DFT results

We ran r2SCAN+rVV10 on PtTe16S7O56 (No. 6) and found that its crystal density is 4.87 g/cm³ and its E_coh per atom is 3.98 eV/atom.
We ran DFT (LDA) on a (011) slab of NiCo2W2TaB3 (No. 14) (NSP calculation) and found that its surface formation energy is 3.96 J m⁻².
When the (100) surface of Sc2CoRhGe2 (P21/m) is calculated with DFT (r2SCAN), the work function φ is 2.81 eV.
In experiments on CuSiO3 (R-3), the volume is 15.50 Å³/atom (diffraction). When copper metasilicate (No. 51) is calculated with r2SCAN+U+rVV10, the cell volume per atom is 11.2 A^3/atom.
When GaCo8Ca4KGe7 (No. 107) is calculated with r2SCAN+rVV10, the incompressibility is 38 GPa.
We ran DFT-PBEsol on Ti2Zr4La2N9 (No. 12) and found that its cell volume per atom is 13.1 A^3/atom.
We ran hybrid DFT (HSE06) on rubidium orthoborate (No. 14) and found that its computed band gap is 4.19 eV.
We ran DFT (r2SCAN) on ZrSc2N (No. 71) and found that its crystal density is 4.41 g/cm³, its E_hull (compound itself excluded from the hull) is 106 meV atom⁻¹, its E_coh per atom is 5.63 eV/atom and its total density of states (TDOS) at E_F is 0.77 per eV per atom.
When a (20-1) slab of aluminum monotelluride (No. 12) is calculated with r2SCAN+rVV10, the semilocal electron affinity χ = E_vac − E_C is 3.38 eV and the semilocal ionization energy is 4.89 eV.
We ran DD-RSH-CAM with spin-orbit coupling on PbBAsO5 (No. 144) and found that its computed lowest direct band-to-band transition energy minus band gap in DD-RSH-CAM is 0.17 eV.
When Au3Zr6C4 (No. 166) is calculated with DFT-PBEsol, the ΔE_f is -0.78 eV/atom.
We ran DFT (r2SCAN) on Sr2Ni9B (P6/mmm) and found that its ΔE_f is -0.07 eV/atom.
When PtRb2TeO5 (No. 63) is calculated with DFT (r2SCAN), the crystal density is 6.72 g/cm³, the E_hull (compound itself excluded from the hull) is 3 meV atom⁻¹ and the E_coh per atom is 3.92 eV/atom.
When Al5Ag2Ti (No. 139) is calculated with DFT (r2SCAN), the computed band gap is 0.00 eV.
When NaY7Si8 (Pmmn) is calculated with DFT (r2SCAN), the cell volume per atom is 21.9 A^3/atom.
When BeGeP2 (I-42d) is calculated with r2SCANh, the ΔE_f is -0.35 eV/atom.